Formula & Symmetry & Case & Functional & V$_{LDA}$ [Å³ per atom] & LDA formation energy [eV/atom] & lab value \\
\hline
palmierite-type Ba$_{3}$Nb$_{2}$O$_{8}$ & R$\bar{3}$m & compare: mixture & DFT (LDA) & 16.37 & -3.189 & volume = 17.29 Å³/atom (diffraction) \\